* Sc$_2$CI (No. 194): r2SCAN+rVV10 compression modulus 86 GPa
* GdSn$_2$TaV$_8$O$_{28}$ (No. 7): DFT (r2SCAN) compression modulus 31 GPa
* BaRh8Ga6Bi2 (P4/mmm): DFT (r2SCAN) compression modulus 104 GPa
* MnP-type cobalt monoarsenide: DFT (r2SCAN) compression modulus 162 GPa; vs experimental value: bulk modulus 123 GPa (MnP-type orthorhombic, high-pressure diffraction)
* TaIr7 (P4/mmm): DFT (r2SCAN) compression modulus 360 GPa
* TlSmMo$_2$O$_8$ (No. 126): DFT (r2SCAN) compression modulus 55 GPa
* Sr$_4$Pd (No. 65): r2SCAN+rVV10 compression modulus 16 GPa
* Sb$_4$Se$_3$S$_3$ (No. 26): r2SCAN+rVV10 compression modulus 30 GPa
* GdAl$_{22}$O$_{34}$ (No. 2): DFT (r2SCAN) compression modulus 166 GPa
* HfZr$_2$Ru$_2$Pd$_2$ (No. 139): DFT (r2SCAN) compression modulus 183 GPa
* YAuGe (No. 186): DFT (r2SCAN) compression modulus 100 GPa
* Li7BiGa4O12 (Pmn21): r2SCAN+rVV10 compression modulus 91 GPa